{"formula": "tetragonal KMnO₃", "sg": "#99", "xc": "r2SCAN+U", "enthalpy of formation [eV/atom]": -1.52}
{"formula": "hexagonal CuSb₃Zr₅", "sg": "#193", "xc": "r²SCAN", "enthalpy of formation [eV/atom]": -0.78}
{"formula": "tetragonal Ge₂Pd₂Rb", "sg": "#139", "xc": "r²SCAN", "enthalpy of formation [eV/atom]": -0.36}
{"formula": "tetragonal CuLaRhSn₂", "sg": "#129", "xc": "r²SCAN", "enthalpy of formation [eV/atom]": -0.66}
{"formula": "layered alpha-AlLiO₂", "experimental value": "AlLiO2 (P41212): formation enthalpy -1190 kJ/mol (298 K, Kubaschewski's thermochemical tables)", "xc": "r²SCAN", "enthalpy of formation [eV/atom]": -2.97}
{"formula": "LuThSb", "sg": "I4/mmm", "xc": "r2SCAN+rVV10", "enthalpy of formation [eV/atom]": -0.76}
{"formula": "tetragonal Br₅Sn₂Tl", "sg": "#140", "xc": "r2SCAN+rVV10", "enthalpy of formation [eV/atom]": -0.89}
{"formula": "trigonal Al₂BeO₄", "sg": "#164", "experimental value": "Al2BeO4 (chrysoberyl, Pnma): formation enthalpy -2300.8 kJ/mol (298.15 K)", "xc": "r²SCAN", "enthalpy of formation [eV/atom]": -3.17}